| formula | space group | case | method | remark | result | experimental value |
|---|---|---|---|---|---|---|
| orthorhombic TaNbPt | Fmmm, no. 69 | - | SevenNet-0 (machine-learned potential) | - | ΔH_f -0.45 eV per atom | - |
| Ti3Ta | Pmmn | - | GGA-PBEsol | - | mean density of states in a window of roughly ±0.4 eV centred on E_F 1.334 states/eV per atom | - |
| hexagonal BiSeCl | P63mc, no. 186 | - | rev-vdW-DF2 | - | elastic stiffness coefficient c44 10.24 GPa; ν_H 0.270 | - |
| Zr4CuP | P4/mcc | - | PET-OMat-S (machine-learned potential) | - | atomic volume 18.9 Å³ per atom | - |
| Ge4SPoTe2 | Fmm2 | - | PET-MAD-S 1.6 (machine-learned potential) | - | atomic volume 27.3 Å³ per atom | - |
| Fe2Pt2NiAuCu2 | P-4m2 | 1 + 1 superlattice | r²SCAN+rVV10 | doubtful: it includes the strain energy of another functional's geometry | ΔH_f -0.16 eV per atom | - |
| tetragonal Cr4AlGa | P4/mmm, no. 123 | m/n superlattice, m = 1, n = 1 | GGA-PBEsol | doubtful | total magnetic moment per atom 0.03 Bohr magnetons per atom | - |
| trigonal TaNbS4 | P3m1, no. 156 | m/n superlattice, m = 4, n = 4 | r²SCAN+D3(BJ) | - | ΔH_f -1.28 eV per atom | - |
| Zr2V3W | R-3m | - | PET-OMat-S (machine-learned potential) | - | ΔH_f -0.03 eV per atom | - |
| Ta3Ni2 | I4/mmm | - | EAM (force field) | - | bulk modulus K 138 GPa | - |
| LaAuO2 | P63/mmc | - | mBJ | - | hole conductivity effective mass (directional harmonic mean) 2.836 mₑ | - |
| hexagonal Nb2Co3Si | P63/mmc, no. 194 | - | WC | - | mean density of states in a window of roughly ±0.4 eV centred on E_F 1.139 states/eV per atom | - |
| monoclinic MgMnW2O8 | P2, no. 3 | m/n superlattice, m = 1, n = 1 | mTASK | not the ground state | largest atomic spin magnetic moment 4.645 μ_B | - |
| TaNb2SiGe | Pmc21 | 4 + 4 superlattice | r2SCAN meta-GGA | - | density ρ 9.598 g/cc; average nearest-neighbor distance 2.564 Å; length of lattice vector a 3.524 Å; unit-cell edge length b 13.55 Å; cell parameter along the c axis 6.774 Å; mean interatomic distance between silicon and its 9 nearest neighbouring atoms 2.623 Å | - |
| SiS2 | - | sheet, bilayer, parallel stacking, S above subsurface S | PBEsol+D3(BJ) | - | calculated minimum direct band gap 1.927 eV | - |
| OsRuN4 | Pmn21 | 2 + 2 superlattice | r2SCAN meta-GGA | - | ΔH_f 0.36 eV per atom | - |
| Li2Nb2FeRuPb2 | P-4m2 | 2 + 2 superlattice | HSE06 hybrid DFT | - | calculated energy band gap 1.23 eV | - |
| CoMoAs2 | P63/mmc | - | GGA-PBEsol | - | atomic volume 14.6 Å³ per atom | - |
| AlGaB2N3Sb | R3m | 2 + 2 superlattice | r²SCAN+rVV10 | - | atomic volume 11.5 Å³ per atom | - |
| Zr2NbVC2N2 | Pmm2 | 1 + 1 superlattice | SevenNet-0 (machine-learned potential) | - | bulk modulus K 261 GPa | - |
| TiRh2Si | I4/mmm | - | GGA-PBEsol | - | calculated energy band gap 0.00 eV | - |
| orthorhombic Ba2Ca2Mg3Cd | Fmmm, no. 69 | m/n superlattice, m = 1, n = 1 | GGA-PBEsol | - | ΔH_f -0.10 eV per atom | - |
| Heusler TiCo2Sn | Fm-3m | - | PET-OMat-S (machine-learned potential) | - | atomic volume 14.1 Å³ per atom | volume = 13.96 Å³/atom (diffraction) |
| Co2ZrSi2 | I4/mmm | - | r2SCAN meta-GGA | - | length of lattice vector a 3.720 Å; cell parameter along the c axis 9.596 Å; density ρ 6.634 g/cc; average nearest-neighbor distance 2.357 Å; mean interatomic distance between zirconium and its 16 nearest neighbouring atoms 2.959 Å | - |
| monoclinic Sc3Zr | P21/m, no. 11 | - | TM | doubtful: the average over energy may be far from the value at the Fermi level itself, and can even change the other way | mean density of states in a window of roughly ±0.4 eV centred on E_F 1.517 states/eV per atom | - |
| tetragonal U2BiSbTe2 | P-4m2, no. 115 | m/n superlattice, m = 1, n = 1 | r2SCAN meta-GGA | - | mean density of states in a window of roughly ±0.4 eV centred on E_F 0.945 states/eV per atom; spin polarization P close to the Fermi level 83.65 %; largest atomic spin magnetic moment 2.689 μ_B | - |
| orthorhombic Zn4TeSSe2 | P2221, no. 17 | m/n superlattice, m = 2, n = 2 | HSE06 hybrid DFT | - | ΔH_f -0.79 eV per atom | - |
| rhombohedral Sc4CoZnAlGa | R3m, no. 160 | m/n superlattice, m = 1, n = 1 | PBEsol+DMFT | - | long-time d-shell moment in the paramagnet (maximum over sites) 0.612 μ_B; highest instantaneous on-site magnetic moment of the d electrons 1.560 μ_B; quasiparticle mass enhancement factor m*/m_b 1.487 | - |
| Rb2K2ZnCdPbSn | Cm | 2 + 2 superlattice | HSE06 hybrid DFT | - | ΔH_f -0.19 eV per atom | - |
| orthorhombic Zr2Mn2Co2SnPb | Pmn21, no. 31 | m/n superlattice, m = 2, n = 2 | r²SCAN+rVV10 | doubtful: the cells may be in different spin or electronic states, so their differences needn't come from the stated change | total magnetic moment per atom 1.13 Bohr magnetons per atom | - |
| Y2CuAgO4 | P-3m1 | 2 + 2 superlattice | HSE06 hybrid DFT | - | calculated energy band gap 3.31 eV | - |
| tetragonal IrSnPb | P4/nmm, no. 129 | m/n superlattice, m = 1, n = 1 | GGA-PBEsol | - | mean density of states in a window of roughly ±0.4 eV centred on E_F 0.431 states/eV per atom | - |